Compound  Symmetry  System  observed  Method  Remark  Debye temperature from elastic constants [K]
Ga4N3P  No. 38  -  -  DFT-PBEsol  -  525.3
Nb3C4  No. 71  -  -  DFT-HSE06  -  640.4
Ca3GeSe4  No. 123  -  -  DFT-r2SCAN  -  328.7
CuCaAs  No. 129  -  -  PET-MAD-S 1.6 (machine-learned potential)  -  337.0
Al2Ni  No. 225  fixed PdAl2 cell  -  DFT-PBEsol  -  431.1
AgLaCa  No. 107  fixed CaLaZn cell  -  DFT-PBEsol  -  194.5
PdNiSrSi  No. 164  -  -  PET-OMat-S (machine-learned potential)  -  248.3
γ-MoC  No. 187  -  MoC (phase not stated): Debye temperature = 620 K  DFT-r2SCAN  -  814.0
GaCo3  No. 225  -  -  DFT-PBEsol  -  409.8
AlIn4P2Sb3  No. 5  -  -  PET-OMAD-S (machine-learned potential)  -  231.1
BiNbO4  I41/amd  -  -  DFT-PBEsol  -  306.9
B6P5Sb  No. 8  -  -  PET-OMAD-S (machine-learned potential)  -  780.9
TiNi2Zn  P4/mmm  -  -  DFT (LDA)  -  385.0
YbCl2  Pnnm  on the lattice of YbBr2  -  DFT-PBEsol  -  179.9
ordered Cd0.75Mg0.25Se  No. 160  -  -  DFT-HSE06  -  201.5
Sr2LuBiO6  C2/m  -  -  DFT-PBEsol  -  399.9
Nb2WAl  P4/mmm  -  -  optPBE-vdW  -  350.1
Sc4AsTe4  No. 12  -  -  DFT-PBEsol  -  291.8
Fe2Rh5Pd  I4/mmm  -  -  MACE-MPA-0 (machine-learned potential)  -  448.9
RhSbS  No. 31  -  -  BEEF-vdW  -  348.6
VCu2  Cmcm  -  -  MACE-MPA-0 (machine-learned potential)  -  362.1
AlNi3  No. 139  -  AlNi3 (Pm-3m): Debye temperature = 462 K (from elastic constants, from measured elastic constants)  HISS  doubtful: it relaxed to a cell whose proportions differ from the given one's by over 8%  436.4
Cu2SnTe3  Imm2  at 2 GPa  -  DFT-PBEsol  -  202.1
ZrPdSi  P63mc  -  -  PET-OMat-S (machine-learned potential)  -  382.3
CuNiCoZr  No. 47  -  -  HSEsol  -  444.6
MnCo2Al  Fm-3m  -  -  DFT-PBEsol  -  575.5
NiNb2Sb  No. 11  -  -  DFT-PBEsol  -  292.0
ZnHg2S2Se  C2  -  -  vdW-DF2  doubtful: it relaxed to a cell whose proportions differ from the given one's by over 8%  136.0
NiRu2  No. 63  -  -  DFT-PBEsol  -  517.5
BaSiS3  No. 12  -  -  DFT-PBEsol  -  235.5
SnLi4S4  No. 121  -  -  WC  -  240.7
SrPbCr2O8  I-4m2  -  -  DFT-PBEsol  -  268.1